PET-MAD-S 1.6 (machine-learned potential) predicts that MnP-type NiSi (Pnma) has a mean atomic volume of 11.9 Å^3/atom. Measurements on NiSi (Pnma) find a volume of 12.09 Å³/atom (diffraction).
PBE+D3 predicts that Li₂O (Fm3̄m) (under biaxial strain of -2% in the (001) plane) has a mean atomic volume of 7.7 Å^3/atom. Experiment gives unstrained Li2O (Fm-3m) a volume of 8.18 Å³/atom (diffraction).
DFT-r2SCAN gives NiAs-type SnCu (P63/mmc) (-1.2% biaxial strain in the (0001) plane) a mean atomic volume of 18.3 Å^3/atom. As measured, unstrained SnCu (P63/mmc) has a volume of 19.33 Å³/atom (diffraction).
optB88-vdW predicts that LaCu₂ (P6/mmm) (at 10 gigapascals) has a mean atomic volume of 18.6 Å^3/atom. Experiment gives LaCu2 (P6/mmm) at ambient pressure a volume of 20.76 Å³/atom (diffraction).
DFT-PBE predicts that ScGaN₂ (R3̄m) (under biaxial strain of +1% in the (0001) plane) has a mean atomic volume of 10.8 Å^3/atom.
DFT-PBE predicts that GaAlSb₂ (P4̄m2) has a mean atomic volume of 30.4 Å^3/atom.
DFT (LDA) gives YAu₂ (I4/mmm) a mean atomic volume of 19.7 Å^3/atom.
DFT-PBEsol predicts that MgCdS2 (P3m1) has a mean atomic volume of 23.7 Å^3/atom.